rock-salt LaAs (space group Fm-3m) / r2SCAN / compression modulus: 70 GPa [expt.: bulk modulus = 92 GPa]
HfLa4N5 (space group I4) / r2SCAN / compression modulus: 127 GPa
WC-type ruthenium monoboride / r2SCAN / compression modulus: 325 GPa [expt.: bulk modulus = 261 GPa (powder)]
Pr2Cu5Al5 (space group Pmmm) / r2SCAN / compression modulus: 105 GPa
BiRhS (space group P213) / r²SCAN+rVV10 / compression modulus: 125 GPa
GaZr2N (space group P6_3/mmc) / r2SCAN / compression modulus: 156 GPa
CuGeAsTe (space group Pca2_1) / r²SCAN+rVV10 / compression modulus: 66 GPa
Cu3PtSr4 (space group Pmm2) / PBEsol / compression modulus: 35 GPa
distrontium cuprate (space group Immm) / r²SCAN+U / compression modulus: 108 GPa
Zr3As (space group P4_2/n) / r2SCAN / compression modulus: 124 GPa
Pd2HgTe3 (space group P-3m1) / r²SCAN+rVV10 / compression modulus: 55 GPa
CoMnB3 (space group Cmcm) / r2SCAN / compression modulus: 247 GPa
InSbBr6 (space group C2) / r²SCAN+rVV10 / compression modulus: 14 GPa
DyMnFe (space group Imma) / r2SCAN / compression modulus: 60 GPa
ThNi2P2 (space group Pnma) / r2SCAN / compression modulus: 152 GPa
In2F3 (space group C2/m) / r²SCAN+rVV10 / compression modulus: 40 GPa